Computed values

We ran DFT-r2SCAN on BeCu2SiSe2S2 [Amm2, orthorhombic] (1 + 1 superlattice) and found that its atomic volume is 18.2 Å^3/atom.
When CaMgPb2P4 [P2221, orthorhombic] (2 + 2 superlattice) is calculated with DFT-r2SCAN, the atomic volume is 28.7 Å^3/atom.
When Cu2InAlS2TeSe [P1] (2 + 2 superlattice) is calculated with DFT-r2SCAN, the atomic volume is 22.6 Å^3/atom.
When AlAg [P-6m2, hexagonal] (3 + 3 superlattice) is calculated with EAM (force field), the atomic volume is 17.0 Å^3/atom. Measurements on AlAg (R-3m) find a volume of 17.18 Å³/atom (diffraction).
We ran DFT-PBEsol on Nb4Mn3Fe [Pmmm] and found that its atomic volume is 13.8 Å^3/atom.
We ran DFT-HSE06 on FeCoNi2 [P4/mmm] and found that its atomic volume is 11.3 Å^3/atom.
We ran DFT-PBEsol on TaMoC2 [P-6m2] (4 + 4 superlattice) and found that its atomic volume is 10.7 Å^3/atom.
When YInN [P3m1, trigonal] (4 + 4 superlattice) is calculated with DFT-r2SCAN, the atomic volume is 18.8 Å^3/atom.